First-principles data

compound & space group & experiment & theory & remark & result \\
\hline
hexagonal NaLiTe & P6$_{3}$mc, No. 186 & - & HSE & - & calculated E$_{g}$ (direct) 3.00 eV \\
tetragonal Na$_{6}$ZrO$_{5}$ & I4mm, No. 107 & - & r²SCAN & - & calculated E$_{g}$ (direct) 3.21 eV \\
rhombohedral Bi$_{2}$SeS$_{2}$ & R$\bar{3}$m, No. 166 & - & HSE & - & calculated E$_{g}$ (direct) 1.41 eV \\
wurtzite-stannite Cu$_{2}$HgSiS$_{4}$ & - & density = 5.218 g/cm³ (wurtz-stannite, 300 K, X-ray) & HSE & - & calculated E$_{g}$ (direct) 1.69 eV; calculated E$_{gap}$ with SO coupling 1.68 eV; calculated density 5.14 g/cm^3; ΔE vs. competing phases -32 meV per atom \\
monoclinic BiSbI$_{4}$Cl$_{2}$ & C2/m, No. 12 & - & HSE & - & calculated E$_{g}$ (direct) 2.31 eV \\
tetragonal CsSeCN & P4/nmm, No. 129 & - & HSE & - & calculated E$_{g}$ (direct) 4.67 eV \\
tetragonal KNa$_{2}$NbO$_{4}$ & I$\bar{4}$2m, No. 121 & - & HSE & - & calculated E$_{g}$ (direct) 6.17 eV \\
rhombohedral NaLi$_{2}$FeF$_{6}$ & R3, No. 146 & - & r2SCAN+U & - & calculated E$_{g}$ (direct) 4.87 eV \\
tetragonal NaSmMnO$_{4}$ & I4mm, No. 107 & - & r²SCAN & 4f levels left out & calculated E$_{g}$ (direct) 1.37 eV \\
rhombohedral Li$_{3}$TiS$_{3}$Br & R3m, No. 160 & - & r²SCAN & - & calculated E$_{g}$ (direct) 1.88 eV \\
rhombohedral Na$_{2}$Zr(BO$_{3}$)$_{2}$ & R$\bar{3}$, No. 148 & - & HSE & - & calculated E$_{g}$ (direct) 6.46 eV \\
cubic Cs$_{2}$AgIrF$_{6}$ & Fm$\bar{3}$m, No. 225 & - & HSE & - & calculated E$_{g}$ (direct) 3.65 eV \\
monoclinic Li$_{2}$UO$_{4}$ & C2/m, No. 12 & - & HSE & - & calculated E$_{g}$ (direct) 3.95 eV \\
tetragonal BiTaO$_{2}$F$_{4}$ & I$\bar{4}$m2, No. 119 & - & HSE & - & calculated E$_{g}$ (direct) 4.61 eV; calculated E$_{gap}$ with SO coupling 3.24 eV \\
orthorhombic MgAuAs & Cmcm, No. 63 & - & HSE & - & calculated E$_{g}$ (direct) 1.55 eV; calculated density 6.63 g/cm^3 \\
Bi2O2ClF & P21/m & - & r2SCAN+rVV10 & - & calculated E$_{g}$ (direct) 3.52 eV \\
Li8SnO6 & R-3 & - & HSE & - & calculated E$_{g}$ (direct) 5.96 eV \\
trigonal Li$_{2}$GeF$_{6}$ & P$\bar{3}$1m, No. 162 & - & HSE & - & calculated E$_{g}$ (direct) 8.98 eV \\
trigonal CsAlMo$_{2}$O$_{8}$ & P$\bar{3}$m1, No. 164 & - & HSE & - & calculated E$_{g}$ (direct) 5.59 eV; calculated density 3.56 g/cm^3; ΔE vs. competing phases -29 meV per atom \\
Cs2HgI2F2 & I4/mmm & - & HSE & - & calculated E$_{g}$ (direct) 3.26 eV \\
Tc5ZnGa3Si6 & Cm & - & HSE & - & calculated E$_{g}$ (direct) 1.14 eV \\
alpha-LiGaO$_{2}$ & R$\bar{3}$m, No. 166 & LiGaO2 (orthorhombic, Pna21): band gap = 5.6 eV & HSE & - & calculated E$_{g}$ (direct) 6.13 eV \\
trigonal NaAlMo$_{2}$O$_{8}$ & P$\bar{3}$m1, No. 164 & NaAlMo2O8 (monoclinic, C2/c): optical gap = 4.5 eV (ceramic, diffuse reflectance) & HSE & - & calculated E$_{g}$ (direct) 5.43 eV \\
monoclinic CaTiOF$_{4}$ & Cc, No. 9 & - & HSE & - & calculated E$_{g}$ (direct) 5.77 eV \\
orthorhombic MnBr$_{2}$ & Pnnm, No. 58 & MnBr2 (P-3m1): band gap = 4.4 eV (film, 1 layer, 1.7 K, scanning tunnelling spectroscopy) & r2SCAN+U+rVV10 & - & calculated E$_{g}$ (direct) 3.50 eV \\
orthorhombic K$_{2}$Mg$_{3}$SiP$_{4}$ & C222, No. 21 & - & HSE & - & calculated E$_{g}$ (direct) 2.45 eV; calculated density 2.06 g/cm^3; ΔE vs. competing phases 29 meV per atom \\
Cs2GeCl6 & Fm-3m & - & r2SCAN+rVV10 & - & calculated E$_{g}$ (direct) 2.52 eV \\
orthorhombic ZnTiN$_{2}$ & Pmc2$_{1}$, No. 26 & - & HSE & - & calculated E$_{g}$ (direct) 3.74 eV \\
Ca3Sb5AsO18 & P321 & - & r²SCAN & - & calculated E$_{g}$ (direct) 2.51 eV \\
CuHgSI & Pna21 & - & HSE & - & calculated E$_{g}$ (direct) 1.76 eV \\
CuBe2BS4 & I-4 & - & HSE & - & calculated E$_{g}$ (direct) 3.05 eV \\
rhombohedral Tl$_{2}$Bi$_{2}$TeSe$_{3}$ & R3m, No. 160 & - & HSE & - & calculated E$_{g}$ (direct) 0.64 eV \\